Relaxed structures from a DFT study of Pt on Y's site in Y2O3 (Ia-3)

They can include metastable forms and reference structures, such as a clean host or a free molecule. Learned potentials proposed many of the starting structures, and made any amorphous part.

A periodic cell (O48PtY31, charge -1), relaxed in r2SCAN with forces of up to 0.20 eV/Å left:
80
Lattice="0 0 -10.6087 0 10.6087 0 10.6087 0 0" pbc="T T T"
Y 0.026 0.045 -10.593
Y 5.315 0.017 -10.585
Y 5.277 5.323 -10.605
Y 7.944 7.62 -10.604
Y 2.653 8.353 -10.563
O 4.152 1.685 -10.055
O 6.775 3.933 -9.58
O 1.474 6.709 -9.569
O 9.141 9.232 -9.576
O 9.56 1.509 -9.247
O 1.005 3.838 -9.245
O 6.301 6.846 -9.233
O 6.725 1.03 -9.107
O 3.889 4.301 -9.119
O 9.202 6.343 -9.111
O 4.103 9.326 -9.061
O 1.35 9.587 -9.054
Y 5.243 2.592 -8.386
Y 10.605 7.95 -8.279
Pt 2.73 -0.001 -7.964
Y 2.278 5.301 -7.962
Y 7.566 5.301 -7.963
Y 8.324 10.606 -7.962
Y 10.606 2.652 -7.646
Y 5.243 8.01 -7.539
O 1.35 1.014 -6.869
O 4.104 1.281 -6.863
O 9.202 4.26 -6.814
O 3.89 6.301 -6.806
O 6.725 9.572 -6.817
O 6.302 3.759 -6.693
O 1.005 6.764 -6.679
O 9.56 9.092 -6.677
O 1.474 3.893 -6.355
O 9.142 1.37 -6.348
O 6.775 6.67 -6.347
O 4.138 8.929 -5.885
Y 2.654 2.25 -5.362
Y 7.943 2.982 -5.322
Y 5.277 5.279 -5.321
Y 10.592 5.286 -5.304
Y 2.649 7.573 -5.279
Y 7.947 8.29 -5.304
Y 0.027 10.558 -5.331
Y 5.316 10.586 -5.339
O 6.813 1.383 -4.263
O 3.79 3.882 -4.304
O 9.108 6.673 -4.257
O 1.489 9.211 -4.228
O 1.053 1.48 -3.971
O 9.545 3.798 -3.939
O 4.263 6.719 -3.883
O 6.402 9.117 -3.904
O 3.932 1.049 -3.845
O 6.673 4.253 -3.822
O 1.346 6.327 -3.795
O 9.256 9.557 -3.824
Y 5.305 2.644 -2.99
Y 10.606 7.954 -2.981
Y 2.998 5.302 -2.659
Y 8.281 5.301 -2.658
Y 2.329 10.606 -2.658
Y 7.628 10.606 -2.658
Y 10.607 2.649 -2.334
Y 5.304 7.959 -2.324
O 9.258 1.044 -1.493
O 1.348 4.276 -1.521
O 6.672 6.349 -1.494
O 3.932 9.555 -1.47
O 6.407 1.486 -1.414
O 4.264 3.887 -1.434
O 9.545 6.803 -1.377
O 1.053 9.123 -1.345
O 1.49 1.391 -1.086
O 9.109 3.928 -1.06
O 6.813 9.22 -1.054
O 3.789 6.722 -1.013
Y 7.948 2.313 -0.013
Y 2.648 3.031 -0.039
Y 10.592 5.315 -0.011

A periodic cell (O48PtY31, atomic moments summing to 1 μB), relaxed in r2SCAN:
80
Lattice="0 0 -10.6087 0 10.6087 0 10.6087 0 0" pbc="T T T"
Y 5.268 0.027 -10.55
O 3.973 1.539 -9.79
O 6.796 3.94 -9.581
O 1.467 6.709 -9.558
O 9.145 9.229 -9.571
O 9.567 1.497 -9.243
O 1.03 3.812 -9.235
O 6.324 6.844 -9.23
O 6.71 1.02 -9.096
O 3.911 4.314 -9.118
O 9.227 6.358 -9.107
O 4.045 9.085 -9.058
O 1.366 9.69 -9.144
Y 5.262 2.619 -8.325
Y 10.593 7.943 -8.287
Y 2.295 5.292 -7.964
Y 7.61 5.29 -7.959
Y 8.322 10.599 -7.957
Pt 2.718 10.083 -7.779
Y 0.043 2.601 -7.632
Y 5.32 7.941 -7.578
O 1.473 0.794 -6.825
O 9.262 4.221 -6.845
O 3.906 6.369 -6.79
O 6.699 9.553 -6.802
O 6.383 3.837 -6.7
O 1.022 6.758 -6.683
O 9.56 9.082 -6.671
O 4.408 1.639 -6.568
O 9.174 1.358 -6.35
O 1.504 3.845 -6.368
O 6.787 6.673 -6.341
O 3.83 9.29 -6.285
Y 5.353 0.072 -5.337
Y 2.712 2.254 -5.331
Y 7.96 2.986 -5.332
Y 0.001 5.261 -5.317
Y 5.293 5.269 -5.318
Y 2.622 7.593 -5.299
Y 7.947 8.283 -5.29
Y 0.011 10.555 -5.283
O 3.798 3.905 -4.264
O 9.12 6.654 -4.272
O 6.835 1.382 -4.25
O 1.498 9.201 -4.229
O 1.049 1.47 -3.954
O 9.555 3.797 -3.945
O 4.256 6.799 -3.938
O 6.342 9.12 -3.929
O 3.947 1.019 -3.784
O 6.678 4.253 -3.824
O 1.376 6.329 -3.838
O 9.23 9.534 -3.794
Y 5.31 2.648 -2.982
Y 10.603 7.926 -2.992
Y 3.004 5.303 -2.666
Y 8.288 5.291 -2.659
Y 2.319 10.607 -2.644
Y 7.595 10.593 -2.639
Y 0.002 2.655 -2.335
Y 5.3 7.965 -2.311
O 9.22 1.05 -1.508
O 1.36 4.284 -1.523
O 6.679 6.351 -1.5
O 6.344 1.468 -1.369
O 4.27 3.852 -1.405
O 9.558 6.784 -1.379
O 1.021 9.109 -1.364
O 3.918 9.55 -1.44
O 1.475 1.391 -1.075
O 9.111 3.917 -1.052
O 3.799 6.696 -1.042
O 6.788 9.219 -1.028
Y 10.578 0.045 -0.05
Y 7.934 2.309 0.001
Y 2.665 3.009 -0.019
Y 5.296 5.309 -0.001
Y 10.594 5.291 -0.003
Y 7.957 7.616 -0.007
Y 2.625 8.285 -0.032
